TaSi<sub>3</sub>C<sub>2</sub>Ge<sub>2</sub> (Cm) by GFN1-xTB (tight binding) (remark: doubtful: it relaxed to a cell whose proportions differ from the given one's by over 8%) -> bulk elastic modulus 109 GPa
CdAu<sub>2</sub>Pt<sub>2</sub>Ge (P-6m2) by MACE-MPA-0 (machine-learned potential) -> bulk elastic modulus 135 GPa
SnMgN<sub>2</sub> (R-3m) by WC -> bulk elastic modulus 158 GPa
Cu by PET-MAD-S 1.6 (machine-learned potential) -> bulk elastic modulus 132 GPa [lab value: bulk modulus 137 GPa]
rock-salt YSb (Fm-3m) by r2SCAN meta-GGA -> bulk elastic modulus 64 GPa [lab value: bulk modulus 58 GPa (synchrotron powder X-ray diffraction under pressure)]
C<sub>4</sub>Si (R-3m) by GFN1-xTB (tight binding) -> bulk elastic modulus 335 GPa
hcp Ni (P6<sub>3</sub>/mmc) by DFT (PBE) -> bulk elastic modulus 196 GPa [lab value: Ni (Fm-3m): bulk modulus 186 GPa (300 K)]
fluorite-type Al<sub>2</sub>Pt by DFT (PBE) -> bulk elastic modulus 129 GPa
Zr<sub>5</sub>HfN<sub>6</sub> (P-6m2) by PET-OMat-S (machine-learned potential) -> bulk elastic modulus 233 GPa
InCu<sub>2</sub>ScO<sub>4</sub> (P-3m1) by DFT-LDA -> bulk elastic modulus 154 GPa
ZnHgSeTe (P3m1) by PET-OMAD-S+D3(BJ) (machine-learned potential) -> bulk elastic modulus 51 GPa
NiPtCu<sub>2</sub> (Cmmm) by PET-OMat-S (machine-learned potential) -> bulk elastic modulus 180 GPa